DFT (LDA) run on AlBP2 (space group P3m1), at 3 GPa finished: cell volume per atom = 15.1 A^3/atom
PET-OMat-S+D3(BJ) (machine-learned potential) run on wurtzite beryllia, at 2 gigapascals finished: cell volume per atom = 6.8 A^3/atom [expt.: BeO (P63mc) at ambient pressure: volume = 6.90 Å³/atom (diffraction)]